DFT results

With r2SCAN+rVV10, we obtain for cassiterite (SnO2) (-1.5% (100) biaxial strain) a me* of 0.23 mₑ. Experimentally, unstrained SnO2 (P42/mnm) has an electron mass of 0.3 m_e (density-of-states).

Calculations on Kr (#194) with DFT (LDA) yield a calculated band-gap energy of 6.84 eV. In the lab, Kr (solid, Fm-3m) shows a band gap of 11.6 eV (single crystal).

Calculations on As2 Ge1 Zn1 (#43) with DFT-PBEsol yield an average volume per atom of 22.4 Å³/atom. In the lab, As2 Ge1 Zn1 (I-42d) shows a volume of 22.40 Å³/atom (diffraction).

With rigid-ion Morse (force field), we obtain for Al2 O5 Ti1 (#58) an average volume per atom of 11.8 Å³/atom.

Calculations on ordered PbTe0.5S0.25Se0.25 (#8) with DFT-PBEsol yield a formation energy from the elements of -0.32 eV atom⁻¹.

With PET-MAD-S 1.6 (machine-learned potential), we obtain for As3 Be4 Cs1 (#123) (uniaxially strained by +1.5% along [001]) an average volume per atom of 18.9 Å³/atom.

With MACE-MPA-0 (machine-learned potential), we obtain for In4GaN5 (I4/m) an incompressibility of 175 GPa.

With DFT-HSE06, we obtain for CsGaSe3 (Cc) (+4.5% shear strain between [100] and [010]) a calculated Eg (direct) of 2.899 eV, a strain energy of 1.310 meV per atom and a tangential stress of 0.295 GPa. In experiments on unstrained CsGaSe3 (monoclinic, one-dimensional chains with diselenide units, P21/c), the band gap is 2.17 eV (powder, UV/vis diffuse reflectance).

With HSE06+D3(BJ), we obtain for C7H7N5O2S (#2) a calculated band-gap energy of 4.83 eV.

With PET-OMAD-S (machine-learned potential), we obtain for Br6 Sb1 Tl1 Zn1 (#149) a frequency of the lowest Γ-point optical mode (negative values denote imaginary frequencies) of 14.75 cm-1.

With DFT-PBEsol, we obtain for Fe1 Re1 (#51) a formation energy from the elements of -0.08 eV atom⁻¹.

Calculations on Au1 In3 Sc2 (#156) with PET-MAD-S 1.6 (machine-learned potential) yield an incompressibility of 70 GPa.

With DFT-r2SCAN, we obtain for Al3 Co4 Cr1 (#123) an average volume per atom of 11.4 Å³/atom.

With DFT-r2SCAN, we obtain for Al2 C3 W5 (#166) (-1.5% (11-20) biaxial strain) an average volume per atom of 12.6 Å³/atom.

With DFT-PBEsol, we obtain for Ru2PtMn (Pmmm) an average volume per atom of 13.1 Å³/atom.

With WC, we obtain for Cu1 In1 Pd1 Zr1 (#216) a density of states within about 0.2 eV of the Fermi energy of 0.396 states/eV per atom and a mean Fermi velocity ⟨vF⟩ of 4.770 10⁵ m/s.

With MACE-MPA-0 (machine-learned potential), we obtain for Nb4 O5 (#87) a polycrystalline shear modulus in the Voigt-Reuss-Hill approximation of 31.03 GPa, a modulus of elasticity (Hill average) of 88.39 GPa, a C11 of 269.1 GPa, a C12 of 185.9 GPa, a C13 of 125.2 GPa and a C33 of 338.9 GPa.

Calculations on Ni1 Pt2 Zn1 (#139) (alternating spin-up and spin-down (110) planes) with DFT-r2SCAN yield a maximum spin magnetic moment on a single atom of 0.993 Bohr magnetons and a relative energy E_rel (FM-initialized state taken as zero) of 11.97 meV per Ni atom.

With r2SCAN-L, we obtain for C2 Pb1 Si7 (#8) a density of states within about 0.2 eV of the Fermi energy of 0.047 states/eV per atom.

With DFT-PBEsol, we obtain for Ca1 Fe1 Mg1 O6 Sr1 (#216) a formation energy from the elements of -1.86 eV atom⁻¹.

With DFT-PBEsol, we obtain for Al1 Ca2 Cr1 F10 (#2) an average volume per atom of 13.5 Å³/atom.

With DFT-PBEsol, we obtain for Ba2Mg6PbSi2 (Cm) (on the lattice of Ba2Mg6Si2Ge) a density of states within about 0.4 eV of the Fermi energy of 0.398 states/eV per atom.

With DFT-HSE06, we obtain for Ba1 In6 Sn2 (#123) a formation energy from the elements of -0.16 eV atom⁻¹.

With DFT-r2SCAN, we obtain for Al3 Co5 (#156) (remark: doubtful) a frequency of the lowest Γ-point optical mode (negative values denote imaginary frequencies) of 45.23 cm-1.